We ran DFT-HSE06 on Al3 As6 Ga2 In1 [No. 25] and found that its calculated lowest direct band-gap energy E_dir is 1.655 eV.
When In1 O4 P1 [No. 82] is calculated with SevenNet-0 (machine-learned potential), the V/N is 18.9 Å³ per atom. In the lab, In1 O4 P1 (Cmcm) shows a volume of 11.75 Å³/atom (diffraction).
When TaVPt2Al2 [P-4m2] is calculated with DFT-r2SCAN, the softest optical mode frequency at q = 0 (negative if unstable) is 116.9 cm⁻¹.
When Cu2 La1 Ni3 [No. 65] is calculated with DFT-r2SCAN, the V/N is 14.4 Å³ per atom.
When Ba2 Ca1 Nb1 O6 [No. 12] (-4.5% strain along [100], no Poisson relaxation) is calculated with DFT-r2SCAN (remark: without LO-TO splitting), the highest-frequency Γ mode without LO–TO splitting is 786 cm⁻¹.
When H2 Se1 Sr2 [No. 139] (+6.75% [110]/[001] shear strain) is calculated with DFT (LDA), the softest optical mode frequency at q = 0 (negative if unstable) is 87.56 cm⁻¹, the ε_∞ (isotropic average) is 5.354 and the long-wavelength index of refraction (isotropic average) is 2.314.
We ran DFT (LDA) on As1 Ba1 O3 [No. 225] and found that its directional harmonic mean hole mass ⟨1/m_h*⟩⁻¹ is 0.611 m_e.
When Zr5TaPd2Zn4 [I4/mmm] is calculated with DFT-r2SCAN, the mean density of states in a window of roughly ±0.4 eV centred on E_F is 0.739 states/eV per atom and the maximum zone-centre vibrational frequency of the computational cell is 221.8 cm⁻¹.